DFT results

SevenNet-l3i5 (machine-learned potential) run on CuBeP (#186) finished: formation energy from the elements = -0.12 eV atom⁻¹
DFT (LDA) run on HgLiN (#160) finished: formation energy from the elements = -0.52 eV atom⁻¹
MS0 run on monocalcium aluminate (#227) finished: formation energy from the elements = -3.12 eV atom⁻¹; vs observed: CaAl2O4 (P21/c): formation enthalpy = -2323 kJ/mol (298 K)
r2SCAN+D3(BJ) run on CuAu-ordered InCuS2 (P-4m2) finished: formation energy from the elements = -0.69 eV atom⁻¹; vs observed: InCuS2 (I-42d): formation enthalpy = -222 kJ/mol (give or take 0.034, from 902 to 1,110 K, by Knudsen-cell mass spectrometry)
PET-MAD-S 1.6+D3(BJ) (machine-learned potential) run on C2I4S2 (#14) finished: formation energy from the elements = 0.28 eV atom⁻¹
RPA@r2SCAN run on WVSi2C4 (P3m1) finished: formation energy from the elements = 0.13 eV atom⁻¹
DFT-PBEsol run on AgGeP (#160) finished: formation energy from the elements = 0.05 eV atom⁻¹
PET-OMat-S (machine-learned potential) run on ordered RbLiTe0.25Se0.75 (#107) finished: formation energy from the elements = -1.15 eV atom⁻¹
DFT-HSE06 run on ordered K0.5Rb0.5IO3 (#6) finished: formation energy from the elements = -0.88 eV atom⁻¹
PET-OMAD-S (machine-learned potential) run on Ga5In2Sb7 (#160) finished: formation energy from the elements = -0.10 eV atom⁻¹
LAK run on Al4BAs5 (#160) (remark: doubtful: it includes the strain energy of another functional's geometry) finished: formation energy from the elements = -0.34 eV atom⁻¹
DFT (LDA) run on ordered In0.25Ga0.25Al0.5Sb0.25As0.75 (#8) finished: formation energy from the elements = -0.30 eV atom⁻¹
r2SCAN+D3(BJ) run on K5H4F (R-3m) finished: formation energy from the elements = -0.85 eV atom⁻¹
DFT-HSE06 run on InNaK2F6 (#87) finished: formation energy from the elements = -2.85 eV atom⁻¹
optB88-vdW run on AgNi7 (#225) finished: formation energy from the elements = 0.14 eV atom⁻¹
DFT-PBEsol run on CuBaF3 (Pm-3m) finished: formation energy from the elements = -2.53 eV atom⁻¹
rMS-RPBEl run on ordered Mg0.5Cd0.5Cu2O3 (#25) finished: formation energy from the elements = -0.81 eV atom⁻¹
WC run on Ga2AlAsSb2 (I-4m2) (remark: doubtful: it includes the strain energy of another functional's geometry) finished: formation energy from the elements = 0.00 eV atom⁻¹
optB86b-vdW run on Nb2V2GeSi (P4mm) finished: formation energy from the elements = -0.53 eV atom⁻¹
AM05 run on InAuPdTi (#216) finished: formation energy from the elements = -0.47 eV atom⁻¹
PET-OMat-S (machine-learned potential) run on scandium(III) selenide (#12) finished: formation energy from the elements = -1.70 eV atom⁻¹
DFT-PBEsol run on ordered CaAl2Se0.5S3.5 (#6) finished: formation energy from the elements = -1.41 eV atom⁻¹
PET-MAD-S 1.6 (machine-learned potential) run on BiAg2Cs (#59) finished: formation energy from the elements = -0.18 eV atom⁻¹
DFT-r2SCAN run on ordered GeS0.4Se0.4Te0.2 (#160) (remark: doubtful: it relaxed to a cell whose proportions differ from the given one's by over 8%) finished: formation energy from the elements = -0.13 eV atom⁻¹
DFT-PBEsol run on TiWMoIr (F-43m) finished: formation energy from the elements = -0.32 eV atom⁻¹
r2SCAN+SOC run on W2MoHf3N6 (#155) finished: formation energy from the elements = -0.90 eV atom⁻¹
DFT-r2SCAN run on InKFr2H2F4 (#139) finished: formation energy from the elements = -2.10 eV atom⁻¹
WC run on LaSr (#164) (remark: doubtful: it includes the strain energy of another functional's geometry) finished: formation energy from the elements = 0.11 eV atom⁻¹
DFT-PBEsol run on CdZnRuTi3 (#139) finished: formation energy from the elements = -0.27 eV atom⁻¹
DFT-PBEsol run on GaPOSeS2 (#1) finished: formation energy from the elements = -0.77 eV atom⁻¹
DFT-PBEsol run on Mn2CoGa (F-43m) (remark: doubtful) finished: formation energy from the elements = -0.18 eV atom⁻¹
DFT (LDA) run on NiCo2Mo3 (#187) (remark: doubtful: it includes the strain energy of another functional's geometry) finished: formation energy from the elements = 0.16 eV atom⁻¹